DFT results

CsYHgF6 [P312], -1% uniaxial strain along [0001] / r2SCAN / computed band gap: 4.05 eV
Sr3Zn4 [Immm] / r2SCAN / formation energy: -0.22 eV/atom
NiAs-type aluminium arsenide [P63/mmc], +1.2% biaxial strain parallel to (0001) / r2SCAN (remark: without LO-TO splitting) / highest zone-center phonon: 414 cm-1 [expt.: unstrained AlAs (zinc blende, F-43m): highest zone-centre phonon 363 cm⁻¹ (Raman)]
Nb4VGe [Amm2] / r2SCAN / volume: 16.7 Å³/atom
MgBe2S3 [Cc] / HSE06 / computed band gap: 4.13 eV
MgPtCu4 [F-43m] / PET-OMAD-S (machine-learned potential) / lowest optical phonon at the zone centre (negative if imaginary): 77.95 cm⁻¹
ordered LaSe1.5S0.5 [Imm2] / r2SCAN (remark: doubtful) / electron effective mass: 0.70 m_e
dialuminum tritelluride (Al2Te3) [Cc], pressurized to 2 GPa / r2SCAN / static dielectric constant: 9.7